First-principles data

Ru4GeSi3 (R3) by B3LYP (remark: doubtful: the step to a band edge, which was taken from another method's bands, may not hold here) -> calculated E_gap 1.06 eV
PtCoNiSi6 (I4mm) by BLYP -> calculated E_gap 0.00 eV
fcc nickel by PBE -> calculated E_gap 0.00 eV [measured: band gap 0 eV (a metal, no gap)]
In3GaAl2N6 (P3m1), (10-10) in-plane biaxial strain of +1.5% by r2SCAN -> calculated E_gap 0.43 eV
CdZnGeO4 (Imma), on the lattice of CdZnSnO4 by PBEsol -> calculated E_gap 0.31 eV
Y4AsO4Cl (P2/m), -1% strain applied along the [010] axis by PBE0@PBE -> calculated E_gap 2.42 eV
wurtzite aluminum antimonide, shear strain of +1.5% between the [1-100] and [0001] directions by PW91 -> calculated E_gap 1.00 eV [measured: unstrained AlSb (phase not stated): band gap 1.6 eV (indirect, approximate absorption edge, optical absorption)]
Ca2BiTaO6 (Pmm2) by HSE06@PBE -> calculated E_gap 2.64 eV
Bi2Sc2Se3Te3 (Cm), under 3 GPa by HSE06 -> calculated E_gap 0.44 eV
SnSi3O8 (P2/m) by GW (G0W0 from PBE) -> calculated E_gap 5.36 eV
SnGe (R-3m) by PBEsol -> calculated E_gap 0.00 eV
GeSi3O8 (C2), under 9 GPa by PBEsol -> calculated E_gap 4.71 eV
Ge2SiN4 (R3m) by PBE0@PBE -> calculated E_gap 3.89 eV
CdMnTe2 (P4/mmm) by HSE06 (remark: not the ground state) -> calculated E_gap 0.00 eV [measured: CdMnTe2 (alloy, F-43m): band gap 2.2 eV (293 K, optical absorption edge)]
W2Nb3 (Fmmm), (001) in-plane biaxial strain of -1% by PBEsol -> calculated E_gap 0.00 eV
Fe2STe, free-standing 2D crystal, +2.4% in-plane uniaxial strain perpendicular to the shortest lattice vector by MS2 (remark: doubtful) -> calculated E_gap 0.00 eV
YScIn2N4 (P2/m) by PBEsol -> calculated E_gap 1.79 eV
Mg2Zn2TeSe3 (Fmm2) by PBE -> calculated E_gap 1.53 eV
Zr3TiSe8 (Amm2) by PBE -> calculated E_gap 0.52 eV
Hf5C3Al2 (C2/m), under 3 GPa by LDA -> calculated E_gap 0.00 eV
V3RuCo2Si3 (Imm2), (001) in-plane biaxial strain of +1.2% by PBEsol -> calculated E_gap 0.00 eV
TiSi2C3 (P3m1), ε = +3% along [0001], all other strain components zero by PBE -> calculated E_gap 0.70 eV
LiH2OCl (Cmcm), (100) in-plane biaxial strain of +0.75% by HSE06 -> calculated E_gap 6.78 eV
HgZn3S2Se2 (Amm2), (010) in-plane biaxial strain of +1% by PBE0@PBE -> calculated E_gap 2.47 eV